Crystal & Space group & System & Theory & Remark & Result & expt. \\
\hline
ZrHfSi2O8 & I-4, No. 82 & fluorine atom occupying an oxygen lattice site (F_O) (site 1 of 2), 1/16 substitution & DFT-r2SCAN & doubtful: it includes the strain energy of another functional's geometry & energy of substitution 2.17 eV & - \\
L10 PtPd(101) surface & P4/mmm, No. 123 & 6.8-Å-thick slab & DFT-PBE & - & electron work function 5.46 eV & - \\
Mg2CaLi & P4/mmm, No. 123 & neutral boron interstitial (B_i), 32-atom host supercell, chemical potentials taken from the elemental phases & DFT-PBE & - & defect formation energy 1.16 eV & - \\
AlInS3 & P63/mmc, No. 194 & neutral lithium interstitial (Li_i), 30-atom host supercell, chemical potentials taken from the elemental phases & PBE+D3 & doubtful: it includes the strain energy of another functional's geometry & defect formation energy -0.35 eV & - \\
alpha-cristobalite SiO2 & P41212, No. 92 & - & DFT-PBE & - & unit cell dimension a 5.084 Å; c-axis length 7.098 Å; theoretical density 2.176 g/cm3; average nearest-neighbour interatomic distance 1.626 Å; shortest interatomic distance 1.626 Å & a = 4.96, c = 6.94 Å (α-cristobalite), density 2.26 g/cm³ (cristobalite, X-ray density, phase in fly ash sintered at 1200 C, X-ray diffraction) \\
CoRuSi2Sb2 & R3m, No. 160 & - & DFT-PBEsol & - & unit cell dimension a 4.160 Å; c-axis length 20.57 Å; theoretical density 7.429 g/cm3; average nearest-neighbour interatomic distance 2.523 Å; shortest interatomic distance 2.490 Å & - \\
Nb2ZrCN2 & Immm, No. 71 & - & DFT-r2SCAN & - & formation energy from the elements -1.27 eV/atom & - \\
InGaS3 & R3c & - & PET-OMat-S (machine-learned potential) & - & G_Hill 17.80 GPa; modulus of elasticity (Hill average) 49.06 GPa; elastic modulus C11 117.8 GPa; elastic modulus C12 65.59 GPa; elastic modulus C13 35.72 GPa; elastic modulus C33 103.3 GPa & - \\
theta-CuAl2 & - & - & EAM (force field) & - & atomic volume 14.7 Å³/atom & volume 14.96 Å³/atom (diffraction) \\
Ge2SSe & R3m, No. 160 & neutral germanium-on-selenium antisite defect (Ge_Se), 28-atom supercell & DFT-PBE & - & calculated largest energy gap near the Fermi level 0.245 eV; calculated energy separation between the highest filled and lowest empty states 0.000 eV & undoped Ge2SSe (alloy, Pnma): band gap 1.38 eV (polarised absorption and photoreflectance) \\
AlSc3O6 & R3, No. 146 & - & MACE-MPA-0 (machine-learned potential) & - & formation energy from the elements -3.51 eV/atom & - \\
C & Fd-3m, No. 227 & neutral lattice vacancy (v_C), 54-atom host supercell, chemical potentials taken from the elemental phases & optB88-vdW & doubtful: it includes the strain energy of another functional's geometry & defect formation energy 6.36 eV & C (graphite, P63/mmc): vacancy formation energy 7 eV (experimental estimate) \\